{"compound": "Ca2N2NiRh", "space_group": "Pmmm", "method": "r²SCAN", "intensity reflection coefficient at 450 nm [%]": 39, "intensity reflection coefficient at 550 nm [%]": 41, "intensity reflection coefficient at 633 nm [%]": 50, "intensity reflection coefficient at 650 nm [%]": 51}
{"compound": "NiRhPt14", "space_group": "Amm2", "method": "r²SCAN", "saturation magnetization [T]": 0.32, "spin polarization P at the Fermi energy [%]": -9}
{"compound": "F7Fe4O", "space_group": "Cm", "method": "r2SCAN+U", "E_form [eV/atom]": -2.40}
{"compound": "Co9ScTa2", "space_group": "R-3m", "method": "r²SCAN", "E_form [eV/atom]": -0.09}
{"compound": "NaO6SbTi2", "space_group": "P4mm", "method": "HSE06", "calculated bandgap [eV]": 3.16}
{"compound": "KPt2Te3", "space_group": "R-3m", "method": "r2SCAN+rVV10", "K 3p orbital occupancy per atom": 6.0, "band center ε_3p − E_VBM of occupied K states [eV]": -14.36, "Pt 5d orbital occupancy per atom": 9.0, "band center ε_5d − E_VBM of occupied Pt states [eV]": -3.10, "Te 5s orbital occupancy per atom": 1.8, "band center ε_5s − E_VBM of occupied Te states [eV]": -11.51}
{"compound": "ClF6Pu2", "space_group": "Immm", "method": "r2SCAN+U", "bare plasma frequency ωpl [eV]": 0.44, "square root of the mean-square Fermi velocity [×10⁵ m/s]": 0.43, "product of electrical resistivity ρ and carrier mean free path λ [×10⁻¹⁶ Ω m²]": 116, "ħω_p,min [eV]": 0.08, "maximum Drude plasma frequency [eV]": 0.66, "ρ × λ (best axis) [×10⁻¹⁶ Ω m²]": 52.5}
{"compound": "Ce6NbO12", "space_group": "R-3", "method": "r2SCAN+U", "mean Bader basin volume V_Bader of Ce [Å^3]": 17.5, "mean Bader basin volume V_Bader of Nb [Å^3]": 9.3, "mean Bader basin volume V_Bader of O [Å^3]": 14.6}
{"compound": "Au3BiSn4Sr2", "space_group": "P-4m2", "method": "r²SCAN", "unsigned quadrupole coupling constant (QCC) of Bi [MHz]": 380, "Bi NQR frequency ν_NQR (highest line) [MHz]": 63.3}
{"compound": "LaLuO3", "space_group": "R-3", "method": "r²SCAN", "r²SCAN bandgap excluding SOC [eV]": 4.31, "observed": "LaLuO3 (Pnma): optical gap = 5.6 eV (at an unstated temperature, on a single crystal)"}
{"compound": "AlCu3Mg2", "space_group": "P6_3/mmc", "method": "r²SCAN", "Cu 3d orbital occupancy per atom": 9.8, "occupied Cu 3d band center relative to the Fermi level [eV]": -3.41, "Al 3p orbital occupancy per atom": 3.3, "occupied Al 3p band center relative to the Fermi level [eV]": -3.25}
{"compound": "Na2EuMgSb2", "space_group": "Pmc21", "method": "HSE06", "calculated bandgap [eV]": 0.98}
{"compound": "CsF3H", "space_group": "P2_1/c", "method": "r²SCAN", "E_form [eV/atom]": -1.93}
{"compound": "ThCuSb", "space_group": "P-6m2", "method": "r²SCAN", "E_form [eV/atom]": -0.69}
{"compound": "CuH2O6Se2", "space_group": "P2_1/c", "method": "r²SCAN", "elastic constant C44 [GPa]": 32.4, "elastic constant C55 [GPa]": 14.8, "elastic constant C66 [GPa]": 21.6, "elastic constant C15 [GPa]": 14.5, "elastic constant C25 [GPa]": 11.1, "elastic constant C35 [GPa]": 8.4}
{"compound": "Au4PdSc", "space_group": "C2/m", "method": "r²SCAN", "remark": "metallic, and in good metals electrons carry most of the heat", "Wiedemann–Franz electronic thermal conductivity at 300 K [W/(m K)]": 42, "Pugh's ratio B/G": 3.78, "speed of sound (longitudinal) [km s⁻¹]": 3.67, "transverse speed of sound [km s⁻¹]": 1.62, "Debye sound velocity vD [km s⁻¹]": 1.83, "Debye temperature (ΘD) [K]": 211, "amorphous limit of the lattice thermal conductivity [W/(m K)]": 0.58}
{"compound": "BaSSeSr", "space_group": "R3m", "method": "r2SCAN+rVV10", "first-order pressure coefficient of the electronic gap [meV/GPa]": -41.0, "calculated change in band gap per unit volumetric strain [eV]": 1.91, "calculated hydrostatic deformation potential of the lowest direct gap (dE/d ln V) [eV]": 1.96, "bulk modulus −V(∂P/∂V) [GPa]": 46.5}
{"compound": "AgSe2Te", "space_group": "P4/mmm", "method": "r2SCAN+rVV10", "E_form [eV/atom]": -0.04}
{"compound": "Li2PuSe4Tl2", "space_group": "C2/m", "method": "r2SCAN+rVV10 shifted to the HSE06 gap", "calculated absorption threshold measured from the band-gap energy [eV]": 0.21, "direct absorption onset at α = 10 μm⁻¹ [eV]": 1.78, "direct contribution to the absorption coefficient at 589 nm [per μm]": 19, "ideal solar cell efficiency for a 0.5 μm thick absorber with direct absorption only [%]": 25.8}
{"compound": "Y4Ga12Al", "space_group": "Im-3m", "method": "r²SCAN", "Al 3p orbital occupancy per atom": 2.1, "occupied Al 3p band center relative to the Fermi level [eV]": -4.15}
{"compound": "AgBaO9P3", "space_group": "P2_12_12_1", "method": "r2SCAN shifted to the HSE06 gap", "long-wavelength refractive index": 1.63, "electronic dielectric constant": 2.64, "refractive index at 589 nm": 1.64, "long-wavelength refractive-index anisotropy": 0.019, "optical birefringence at 589 nm": 0.020, "Abbe number Vd": 73}
{"compound": "La6YAl2", "space_group": "C2/m", "method": "r²SCAN", "mean atomic volume [Å³/atom]": 33.0}
{"compound": "Zn2Ga6Al", "space_group": "R3", "method": "r²SCAN", "E_form [eV/atom]": 0.11}
{"compound": "Al4LaNi2Y", "space_group": "Amm2", "method": "r²SCAN", "elastic constant C11 [GPa]": 155, "elastic constant C12 [GPa]": 74.8, "elastic constant C13 [GPa]": 51.5, "elastic constant C22 [GPa]": 170, "elastic constant C23 [GPa]": 51.0, "elastic constant C33 [GPa]": 121}
{"compound": "C16H14Ag4I5N", "space_group": "Pc", "method": "r2SCAN+rVV10", "in-plane electron mass [m_0]": 5.7, "electron DOS effective mass [m_0]": 6.0, "effective density of states at the conduction band edge at 300 K [per cm³]": 3.7e+20, "energy separation between the two lowest conduction bands [eV]": 0.00, "hole effective mass mp* [m_0]": 2.5, "in-plane mh* [m_0]": 1.7}
{"compound": "KBa2P5O15", "space_group": "Pc", "method": "r2SCAN with spin–orbit coupling", "VB spin splitting [meV]": 0.00, "conduction-electron spin splitting [meV]": 0.00}
{"compound": "BaPdZn6", "space_group": "P4/mmm", "method": "r²SCAN", "CIE L*": 88, "CIELAB a* (+ red, − green)": 0.00, "b* coordinate in CIELAB colour space": 4, "CIE 1976 a,b chroma": 4}
{"compound": "O4SbSc", "space_group": "P2_1/c", "method": "r2SCAN shifted to the HSE06 gap", "direct absorption onset at α = 1 μm⁻¹ [eV]": 4.70, "calculated absorption threshold measured from the band-gap energy [eV]": 0.61, "direct absorption onset at α = 10 μm⁻¹ [eV]": 5.55, "direct contribution to the absorption coefficient at 589 nm [per μm]": 0.00, "ideal solar cell efficiency for a 0.5 μm thick absorber with direct absorption only [%]": 0.0}
{"compound": "GeInSr", "space_group": "C2/m", "method": "r²SCAN", "mean atomic volume [Å³/atom]": 27.2}
{"compound": "Ca12Zn5In", "space_group": "Immm", "method": "r²SCAN", "E_form [eV/atom]": -0.21}
{"compound": "CeNpO6Tl2", "space_group": "Fm-3m", "method": "r2SCAN+U", "net spin moment [μB/atom]": 0.00}
{"compound": "AgBa3PuS6", "space_group": "R-3c", "method": "r2SCAN+rVV10", "mean Bader basin volume V_Bader of Ag [Å^3]": 21.8, "mean Bader basin volume V_Bader of Ba [Å^3]": 26.6, "mean Bader basin volume V_Bader of Pu [Å^3]": 17.0, "mean Bader basin volume V_Bader of S [Å^3]": 29.6}